ordered CaMg0.5Hg0.5As2 (I-4m2, tetragonal) | DFT (LDA) | density of electronic states g(E) within roughly 0.2 eV on either side of the Fermi level: 0.189 states/eV per atom
Mg4ZnSSe4 (P1), -1% uniaxial strain along [001] | DFT-PBEsol | mean atomic volume: 25 Å³/atom
Mo2SSeTe2 (R3m) | r2SCAN+D3(BJ) | mean atomic volume: 22 Å³/atom
Ag2TeCl6 (R-3), -1% biaxial strain in the (11-20) plane | PET-OMAD-S+D3(BJ) (machine-learned potential) | E_strained − E_unstrained: 0.445 meV/atom | ⟨σ∥⟩ (tension positive): -0.320 GPa
PdNb2Se6 (C2/m, monoclinic), (100) plane strained biaxially by -1.5% | rev-vdW-DF2 | calculated bandgap energy: 0.0 eV
MgMn5Se6 (P-62m, hexagonal) | DFT-HSE06 | mean atomic volume: 25 Å³/atom
Nb4Li3 (P6/mmm) | r2SCAN+rVV10 | density of electronic states g(E) within roughly 0.2 eV on either side of the Fermi level: 0.996 states/eV per atom
CoNi2InSb (P-6m2, hexagonal), uniaxial strain ∥ [1-100]: -0.75% | DFT-r2SCAN | density of electronic states g(E) within roughly 0.2 eV on either side of the Fermi level: 0.857 states/eV per atom | E_strained − E_unstrained: 0.366 meV/atom | applied uniaxial stress (σ > 0 for tension): -1.045 GPa
Pt3AuZn4 (P4/mmm, tetragonal), uniaxial strain ∥ [100]: +1% | DFT-r2SCAN | mean atomic volume: 15 Å³/atom
ordered Ba0.5Ca1.5Au3Cu (R3m, rhombohedral) | r2SCAN+rVV10 | calculated bandgap energy: 0.0 eV
AgCuAlInSe4 (I-4, tetragonal) | MACE-MPA-0 (machine-learned potential) | E_form: -0.5 eV per atom
MoRu (Pm-3m, cubic) | DFT (LDA) | mean atomic volume: 14 Å³/atom
WMo2Ni (P4/mmm, tetragonal) | PBEsol+SOC | density of electronic states g(E) within roughly 0.2 eV on either side of the Fermi level: 0.791 states/eV per atom
HfTi2Si3 (C2/c, monoclinic) | DFT-PBEsol | minimum optical phonon frequency ω_min at the Γ point (imaginary modes negative): 120.3 cm-1
MgZn5S3Te3 (P3m1), +1.5% uniaxial strain along [11-20] | GLLB-SC | electron band mass: 0.18 m₀
Ru3Co2NiAl2 (P4/mmm, tetragonal) | PET-OMat-S (machine-learned potential) | minimum optical phonon frequency ω_min at the Γ point (imaginary modes negative): 90.68 cm-1
MnGeN2 (R-3m, rhombohedral) | MN15-L (remark: not the ground state) | density of electronic states g(E) within roughly 0.4 eV on either side of the Fermi level: 0.223 states/eV per atom | largest single-site spin moment (m_max): 3.533 μB; vs measured: MnGeN2 (Pna21): ordered moment = 3.5 μB (for Mn, 298 K)
VCo3 (P6_3/mmc, hexagonal), (10-10) plane strained biaxially by -2% | DFT-r2SCAN | mean atomic volume: 10 Å³/atom; vs measured: unstrained VCo3 (P6/mmm): volume = 11.21 Å³/atom (diffraction)
InAl2P2Bi (Imm2), on the lattice of InAl2P2Sb | DFT-HSE06 | average nearest-neighbour interatomic distance: 2.466 Å | average distance from the Bi site to its 4 nearest neighbors: 2.716 Å
MgHg5Se2Te4 (P3m1, trigonal) | DFT-PBEsol | incompressibility: 43 GPa
alpha-cristobalite SiO2 (P4_12_12, tetragonal), applied [001]–[100] shear of +4.5% | DFT-r2SCAN | electron band mass: 0.53 m₀; vs measured: SiO2 (amorphous): electron mass = 0.5 m_e (film, tunnelling effective mass, thermally grown thin oxide, Fowler-Nordheim tunnelling)
GdAgOSe (P4/nmm, tetragonal), (001) plane strained biaxially by +4.5% | DFT-PBEsol | mean atomic volume: 18 Å³/atom
TaNb2MoCo8 (P3m1, trigonal) | HISS (remark: doubtful: the cell isn't fully relaxed) | mean atomic volume: 13 Å³/atom
post-aragonite BaCO3 | M08-HX | calculated bandgap energy: 9.5 eV
FeAgO4 (I-4), +0.8% biaxial strain in the (100) plane | DFT-PBEsol | density of electronic states g(E) within roughly 0.2 eV on either side of the Fermi level: 0.559 states/eV per atom | spin polarization near EF: 80.76 % | largest single-site spin moment (m_max): 0.708 μB | E_strained − E_unstrained: 0.328 meV/atom | ⟨σ∥⟩ (tension positive): 0.413 GPa
Cr2FeGaN (P4/mmm, tetragonal) | DFT (LDA) | incompressibility: 275 GPa
Pd5S (C2/m, monoclinic) | WC | mean atomic volume: 15 Å³/atom
In7P2As4Sb (R3m, rhombohedral), pressurized to 6 GPa | DFT-r2SCAN | relative change in volume ΔV/V0: -8.227 %
TiNi3Au2 (Cmmm) | DFT-PBEsol | density of electronic states g(E) within roughly 0.2 eV on either side of the Fermi level: 0.560 states/eV per atom | isotropic shear modulus μ (Hill approximation): 79.78 GPa | E_Hill: 211.1 GPa | Hill-averaged Poisson ratio: 0.323 | longitudinal acoustic velocity (polycrystalline average): 4.859 km/s | aggregate shear-wave velocity VS: 2.485 km/s
Cs2HI (P4/mbm, tetragonal) | MS2 | electron band mass: 0.70 m₀
LuScH4F2 (I4/mmm, tetragonal) | DFT-HSE06 (remark: doubtful) | hole effective mass mh* harmonically averaged over directions: 0.651 m₀
MgY2 (I4/mmm, tetragonal) | DFT-HSE06 | incompressibility: 43 GPa